Q: What does r²SCAN give for CsNaSe (F-43m) (remark: doubtful)?
A: The directional harmonic mean hole mass ⟨1/m$_{h}$*⟩⁻¹ is 2.362 m_e.

Q: What does GGA-PBE give for PbSrTi$_{2}$O$_{6}$ (P4mm, #99) (using the BaSrTi$_{2}$O$_{6}$ cell parameters) (remark: without LO-TO splitting)?
A: The highest phonon wavenumber at q = 0 (without LO–TO splitting) is 778 cm^-1.

Measurements on TiO2 (anatase, I41/amd) find a smallest direct gap of 3.98 eV (experiment quoted from earlier work).
Q: What does HSE give for TiO$_{2}$ (titanium dioxide) (P4$_{2}$/nmc, #137)?
A: The computed direct gap E$_{g}$,dir is 4.055 eV.

Task: estimate the GGA-PBE result for Co3NiSi8 (R-3m) (+1% biaxial strain in the (10-10) plane).
Answer: near-Fermi-level density of states (DOS, window half-width ≈ 0.4 eV) 0.284 states/eV per atom, ΔE vs. the undeformed cell 2.190 meV per atom and average in-plane normal stress (+ tensile, − compressive) 2.708 GPa

Task: estimate the HSE result for In$_{3}$GaAs$_{2}$Bi$_{2}$ (P$\bar{4}$m2, #115) (using the In$_{3}$GaAs$_{2}$Sb$_{2}$ cell parameters).
Answer: computed band-gap energy 0.0 eV

Task: estimate the GGA-PBE result for Ti$_{4}$Ni$_{4}$GeSi$_{3}$ (Pm, #6) (P = 12 GPa).
Answer: near-Fermi-level density of states (DOS, window half-width ≈ 0.4 eV) 0.484 states/eV per atom

Task: estimate the PET-OMat-S (machine-learned potential) result for CoCd$_{2}$ (Fddd, #70).
Answer: lowest zone-centre optic mode frequency (negative when imaginary) 41.32 cm^-1

Task: estimate the GGA-PBE result for a nanosheet of SnGeSe$_{2}$ (uniaxial Δa/a$_{0}$ = +1%, with a the shortest lattice vector) (remark: doubtful: the k-points may have missed a band edge, or a crossing of bands).
Answer: ionization energy 4.8 eV

Task: estimate the GGA-PBE result for CoNiSi$_{2}$ (P2$_{1}$, #4).
Answer: enthalpy of formation -0.5 eV/atom

Q: What does GGA-PBEsol give for Ag2Cu2Al (R3m) (+1.2% uniaxial strain along [0001]) (remark: doubtful)?
A: The average transverse strain is -0.384 %.

Task: estimate the PET-OMat-S (machine-learned potential) result for Cu2PdSn (F-43m).
Answer: elastic constant C$_{11}$ 119.0 GPa, elastic constant C$_{12}$ 123.1 GPa and elastic constant C$_{44}$ 47.93 GPa

Q: What does GGA-PBEsol give for AuBiZr$_{2}$O$_{6}$ (P4/mmm, #123)?
A: The volume per atom is 14 Å3/atom.

Task: estimate the GGA-PBEsol result for NiCoO$_{2}$ (R$\bar{3}$m, #166).
Answer: enthalpy of formation -0.9 eV/atom

Q: What does MACE-MPA-0 (machine-learned potential) give for KLaNb2O6 (P4/mmm)?
A: The lowest zone-centre optic mode frequency (negative when imaginary) is -51.47 cm^-1.

Task: estimate the r²SCAN+rVV10 result for RuNi$_{3}$Ge$_{3}$Si (Pm, #6) ((001)-plane biaxial strain: +1.2%).
Answer: near-Fermi-level density of states (DOS, window half-width ≈ 0.2 eV) 0.254 states/eV per atom

Task: estimate the HSE06@PBE result for AlB$_{3}$Sb$_{4}$ (P$\bar{4}$3m, #215) (+4.5% [001]/[110] shear strain) (remark: doubtful: the step to a band edge, which was taken from another method's bands, may not hold here).
Answer: computed band-gap energy 0.0 eV

Q: What does PET-OMat-S (machine-learned potential) give for AuAgCu$_{2}$In$_{2}$ (P$\bar{6}$m2, #187)?
A: The enthalpy of formation is 0.1 eV/atom.

Q: What does MACE-MPA-0 (machine-learned potential) give for TiVO$_{4}$ (I$\bar{4}$m2, #119) ((001)-plane biaxial strain: -1.5%)?
A: The volume per atom is 12 Å3/atom.

Task: estimate the HSE result for rutile cobalt(II) fluoride.
Answer: magnetization M 1.0 Bohr magnetons per atom

Task: estimate the r²SCAN result for Pb$_{3}$Ge$_{3}$Si$_{4}$ (Imm2, #44) (using the Sn$_{3}$Ge$_{3}$Si$_{4}$ cell parameters).
Answer: near-Fermi-level density of states (DOS, window half-width ≈ 0.2 eV) 0.145 states/eV per atom

Q: What does GFN1-xTB (tight binding) give for hexagonal boron nitride (initial space group P63/mmc)?
A: The total-energy difference E − E_Fmm2 is -0.460 meV per atom.

Task: estimate the PBE+D3(BJ) result for zinc-blende gallium antimonide (F$\bar{4}$3m, #216) (uniaxial strain ∥ [001]: +1%).
Answer: volume per atom 29 Å3/atom

Task: estimate the PBE+rVV10L result for NbWHf2Ge8 (Pmmm) (on the lattice of NbWMo2Ge8).
Answer: near-Fermi-level density of states (DOS, window half-width ≈ 0.4 eV) 0.401 states/eV per atom

In the lab, unstrained CaNiSi2O6 (C2/c) shows a volume of 10.88 Å³/atom (diffraction).
Task: estimate the MACE-MPA-0 (machine-learned potential) result for CaNiSi2O6 (C2/c) (+2% uniaxial strain along [001]).
Answer: volume per atom 12 Å3/atom

Task: estimate the r²SCAN result for LiCdC$_{12}$ (P6/mmm, #191) (remark: doubtful: it relaxed to a cell whose proportions differ from the given one's by over 8%).
Answer: enthalpy of formation 0.0 eV/atom

Q: What does DFT-LDA give for Mg3SeTe2 (C2/m)?
A: The enthalpy of formation is -0.9 eV/atom.

Task: estimate the GGA-PBE result for In$_{4}$As$_{3}$N (P$\bar{4}$3m, #215) (using the In$_{4}$P$_{3}$N cell parameters).
Answer: ⟨d$_{NN}$⟩ 2.351 Å and mean bond length between the As site and its 4 nearest neighbours 2.577 Å

Task: estimate the r²SCAN result for PtCoNi2B2 (Fmm2) (remark: doubtful: it includes the strain energy of another functional's geometry).
Answer: enthalpy of formation -0.2 eV/atom

Task: estimate the r²SCAN result for W$_{3}$Ta (P2/m, #10) (remark: doubtful: it includes the strain energy of another functional's geometry).
Answer: enthalpy of formation -0.1 eV/atom

Task: estimate the GGA-PBE result for GeSi5N8 (Pm).
Answer: directional harmonic mean hole mass ⟨1/m$_{h}$*⟩⁻¹ 1.105 m_e

Q: What does GGA-PBE give for a nanosheet of ScSbSe$_{2}$Te (in-plane strain: +0.5%, biaxial)?
A: The ⟨d$_{NN}$⟩ is 2.823 Å, the vertical distance between the top and bottom atoms is 6.640 Å, the shortest Sb nearest-neighbour distance is 2.950 Å and the distance from Sb to its farthest first-shell neighbor is 3.045 Å.

Q: What does GGA-PBEsol give for CdHgSeTe (R3m, #160) (using the MgHgSeTe cell parameters)?
A: The ⟨d$_{NN}$⟩ is 2.671 Å and the mean bond length between the Cd site and its 4 nearest neighbours is 2.691 Å.